Computed values

The (11-20) surface of CoNiSbI [P3m1] (5.9 Å film) was studied in PBE, where its density of states N(E) averaged over approximately E$_F$ ± 0.2 eV equals 0.653 states/eV per atom. Within PBEsol, the (010) surface of InAlN2 [Pna21] (16.6 Å film) is found to have a conduction band minimum below the vacuum level of 4.30 eV. Within PBE, Zr substituting for In in CuInSSe [P3m1] (1 in 9) is found to have a density of states N(E) averaged over approximately E$_F$ ± 0.4 eV of 0.277 states/eV per atom. Within PBEsol, NiPt$_3$Si$_4$ [Pm, monoclinic] is found to have a cell length a of 5.435 Å, a lattice parameter b of 3.544 Å and a unit-cell edge length c of 5.872 Å. Within PBE, Al$_3$As$_2$Sb (11$\bar{2}$0) [P3m1, trigonal] (4.2 Å film) is found to have an average nearest-neighbor distance ⟨d$_{NN}$⟩ of 2.461 Å, a slab thickness between the outermost nuclei of 2.998 Å and a shortest nearest-neighbor distance of 2.417 Å. Within LDA, O substituting for N (site 4 of 8) in Ge3Si3N8 [Pm] (1 in 16) is found to have a calculated largest spacing between adjacent energy levels near the Fermi level of 2.444 eV and a calculated energy of the lowest unoccupied state relative to the highest occupied state of 0.000 eV. Within PBE, Zn$_4$S$_2$SeTe (010) [Cm, monoclinic] (8.1 Å film) is found to have a conduction band minimum below the vacuum level of 3.69 eV. Heusler InAg$_2$La was studied in r²SCAN, where its volume equals 23.3 A^3/atom. Experiment gives InAg2La (Fm-3m) a volume of 22.90 Å³/atom (diffraction). Within HSE06, As$_\text{Sb}$ in rhombohedral SbI$_3$ [R$\bar{3}$, rhombohedral] (1 in 8) is found to have a calculated largest spacing between adjacent energy levels near the Fermi level of 2.675 eV and a calculated energy of the lowest unoccupied state relative to the highest occupied state of 2.675 eV. In experiments on undoped SbI3 (R-3), the band gap is 2.2 eV. Within PBE, Cl$_\text{O}$ (next to 1 Fe and 3 In) in FeMnIn$_2$O$_6$ [P$\bar{6}$m2, hexagonal] (4.17% Cl) (remark: not the ground state) is found to have a total magnetic moment per cell of 33.96 Bohr magnetons and a maximum atom-resolved spin moment of 3.579 Bohr magnetons. Within PW91, Cd$_5$S$_4$Se (11$\bar{2}$0) [R3m, rhombohedral] (4.2 Å film) is found to have a valence band maximum below the vacuum level of 5.83 eV. SnGa (100) [I$\bar{4}$m2, tetragonal] (16.6 Å film) was studied in LDA (remark: doubtful: it includes the strain energy of another functional's geometry), where its surface formation energy equals 0.50 J m⁻². rock-salt PbSe (001) [Fm$\bar{3}$m, cubic] (15.5 Å film) was studied in PW91, where its calculated energy gap equals 0.74 eV. Experiment gives bulk PbSe (Fm-3m) a band gap of 0.28 eV (300 K). Within PBEsol, Cd$_\text{Ga}$ (site 2 of 3) in Al$_2$Ga$_3$Sb$_5$ [Cm, monoclinic] (1 in 9) is found to have a calculated energy of the lowest unoccupied state relative to the highest occupied state of 0.000 eV. SnGe3 [Fmm2] was studied in AM05, where its density of states N(E) averaged over approximately E$_F$ ± 0.4 eV equals 0.074 states/eV per atom. A sheet of Janus SnSSe [P3m1] (1 layer) was studied in PBEsol+D3(BJ) (remark: doubtful), where its valence band maximum below the vacuum level equals 6.17 eV.